Computed values

r2SCAN gives In3S2Se2 (No. 12) ((001) in-plane biaxial strain of -4.5%) (remark: without LO-TO splitting) a highest Γ-point phonon frequency of 264 cm-1.
r2SCAN predicts that Au2Ga2ScSr (No. 164) (using the SrYAu2Ga2 cell parameters) (remark: without LO-TO splitting) has a highest Γ-point phonon frequency of 200 cm-1.
Measurements on unstrained GaAs (F-43m) find a highest zone-centre phonon of 268.2 cm⁻¹ (far-infrared ellipsometry). PBEsol gives GaAs (P42/mnm) (+2.4% biaxial strain in the (001) plane) (remark: without LO-TO splitting) a highest Γ-point phonon frequency of 272 cm-1.
SevenNet-l3i5 (machine-learned potential) predicts that ε-Cu3Sn (No. 59) (remark: without LO-TO splitting) has a highest Γ-point phonon frequency of 211 cm-1.
PBEsol predicts that Al9MoNbTa (No. 42) (remark: without LO-TO splitting) has a highest Γ-point phonon frequency of 394 cm-1.
r2SCAN predicts that CGe4Pb (No. 156) (remark: without LO-TO splitting) has a highest Γ-point phonon frequency of 656 cm-1.
PBEsol predicts that VW3 (No. 123) (remark: without LO-TO splitting) has a highest Γ-point phonon frequency of 294 cm-1.
PBEsol gives Mg2S3Zn (No. 9) (using the Mg2ZnSe3 cell parameters) (remark: without LO-TO splitting) a highest Γ-point phonon frequency of 275 cm-1.
PET-MAD-S 1.6 (machine-learned potential) predicts that Al5Ge (No. 65) (remark: without LO-TO splitting) has a highest Γ-point phonon frequency of 305 cm-1.
Stillinger-Weber (force field) predicts that Cd2HgZnSe4 (P-4m2) (remark: without LO-TO splitting) has a highest Γ-point phonon frequency of 307 cm-1.
PBEsol predicts that In5GaAs2Sb4 (C2) (remark: without LO-TO splitting) has a highest Γ-point phonon frequency of 214 cm-1.
SevenNet-0 (machine-learned potential) predicts that GeLaPRu2 (No. 107) (remark: without LO-TO splitting) has a highest Γ-point phonon frequency of 350 cm-1.
PBEsol gives YPd7 (Fm-3m) (remark: without LO-TO splitting) a highest Γ-point phonon frequency of 217 cm-1.
r2SCAN gives Ti2N2S (I4/mmm) (on the lattice of Hf2N2S) (remark: without LO-TO splitting) a highest Γ-point phonon frequency of 508 cm-1.
MACE-MPA-0+D3(BJ) (machine-learned potential) gives BSb (No. 136) (remark: without LO-TO splitting) a highest Γ-point phonon frequency of 504 cm-1.
PBEsol predicts that SrGdO4 (Cm) (on the lattice of SrLaO4) (remark: doubtful: the cells may be in different spin or electronic states, so their differences needn't come from the stated change; without LO-TO splitting) has a highest Γ-point phonon frequency of 1064 cm-1.
HSE06 gives CuGa2La (No. 166) (using the LaAuGa2 cell parameters) (remark: without LO-TO splitting) a highest Γ-point phonon frequency of 166 cm-1.
PBEsol gives α-NbPd3 (strained +5.4% in shear between [110] and [001]) (remark: without LO-TO splitting) a highest Γ-point phonon frequency of 214 cm-1.
When As2CdGe (I-42d) at ambient pressure is measured, the highest zone-centre phonon is 273.7 cm⁻¹ (room-temperature micro-Raman). rev-vdW-DF2 predicts that chalcopyrite As2CdGe (external pressure of 2 GPa) (remark: without LO-TO splitting) has a highest Γ-point phonon frequency of 257 cm-1.
HSE06 predicts that ordered ZnGePSb0.5As0.5 (No. 1) ((001) in-plane biaxial strain of +2.4%) (remark: without LO-TO splitting) has a highest Γ-point phonon frequency of 367 cm-1.
PET-OMat-S (machine-learned potential) gives ordered In0.25Al0.75As0.75Sb0.25 (No. 156) (remark: without LO-TO splitting) a highest Γ-point phonon frequency of 353 cm-1.
MACE-MPA-0 (machine-learned potential) predicts that ordered In0.8Ga0.2P (No. 82) (-3% [100] uniaxial strain) (remark: without LO-TO splitting) has a highest Γ-point phonon frequency of 330 cm-1.
PET-OMat-S (machine-learned potential) predicts that Br3GaNa (No. 12) (remark: doubtful: it relaxed to a cell whose proportions differ from the given one's by over 8%; without LO-TO splitting) has a highest Γ-point phonon frequency of 298 cm-1.
SG4 predicts that ordered CaAuAs0.5P0.5 (No. 156) (strained +3.6% in shear between [0001] and [11-20]) (remark: without LO-TO splitting) has a highest Γ-point phonon frequency of 228 cm-1.